When Y<sub>2</sub>GeSi<sub>2</sub> [#71] is calculated with DFT-HSE06, the calculated energy gap is 0.0 eV.

We ran PBEsol+DMFT on WMo2 [P4/nmm] and found that its calculated energy gap is 0.0 eV.

When TiSi<sub>5</sub>C<sub>6</sub> [#146] is calculated with DFT-HSE06, the calculated energy gap is 2.7 eV.

We ran DFT-HSE06 on InAl<sub>2</sub>P<sub>3</sub> [#44] (+2.4% isotropic strain within the (001) plane) and found that its calculated energy gap is 2.1 eV.

We ran DFT-HSE06 on Bi2STeSe [P2/m] and found that its calculated energy gap is 0.7 eV.

When Nb3V3Al2 [I4mm] is calculated with HSE03, the calculated energy gap is 0.0 eV.

We ran DFT-HSE06 on AgZnPO<sub>4</sub> [#82] and found that its calculated energy gap is 3.5 eV.

We ran LAK on Ti<sub>2</sub>ZnGe [#139] and found that its calculated energy gap is 0.0 eV.

We ran N12 on Ba<sub>2</sub>PtAu [#38] (at 1.5 GPa) and found that its calculated energy gap is 0.0 eV.

We ran DD-r2SCANH on PH<sub>4</sub>Br [#129] (sheared by +4.5% between the [100] and [001] axes) and found that its calculated energy gap is 6.5 eV.

When MnCo<sub>2</sub>Ge [#225] ((001) in-plane biaxial strain of -4.5%, no out-of-plane cell relaxation) is calculated with DFT-HSE06, the calculated energy gap is 0.0 eV. As measured, unstrained MnCo2Ge (L21 Heusler, Fm-3m) has a band gap of 0 eV (metallic, no gap).

We ran DFT-HSE06 on RuCu<sub>2</sub>Al<sub>4</sub> [#139] and found that its calculated energy gap is 0.0 eV.

When H<sub>5</sub>NBr<sub>2</sub> [#44] is calculated with DD-r2SCANH, the calculated energy gap is 7.5 eV.

When TaAuCu [P-6m2] is calculated with DFT-HSE06, the calculated energy gap is 0.0 eV.

When VNi<sub>6</sub>Bi [#123] (-1% isotropic strain within the (001) plane) is calculated with rSCAN, the calculated energy gap is 0.0 eV.

When CsKPbF6 [P3m1] is calculated with DFT-HSE06, the calculated energy gap is 5.9 eV.

We ran AM05 on Hf<sub>3</sub>Si [#221] (with the lattice vectors of Ti<sub>3</sub>Si) and found that its calculated energy gap is 0.0 eV.

We ran TPSSh on Lu<sub>4</sub>Se<sub>5</sub>S [#2] and found that its calculated energy gap is 1.7 eV.

We ran DFT-HSE06 on MoCu<sub>2</sub>Al [#10] and found that its calculated energy gap is 0.0 eV.

When HfTiMnAu [#99] is calculated with DFT-HSE06, the calculated energy gap is 0.0 eV.

When rutile GeO2 [P42/mnm] (+2.25% shear strain between [001] and [110]) is calculated with B3LYP, the calculated energy gap is 3.6 eV. As measured, unstrained GeO2 (rutile, P42/mnm) has a band gap of 4.68 eV (10 K, optical absorption).

When Hg<sub>6</sub>S<sub>5</sub>Se [#156] is calculated with DFT-r2SCAN, the calculated energy gap is 0.0 eV.

We ran HISS on Mg<sub>2</sub>Sc<sub>6</sub>C [#225] and found that its calculated energy gap is 0.0 eV.

We ran DFT-HSE06 on K<sub>4</sub>InI<sub>3</sub>Br<sub>2</sub> [#12] ([010] axis strained uniaxially by +3%) and found that its calculated energy gap is 3.5 eV.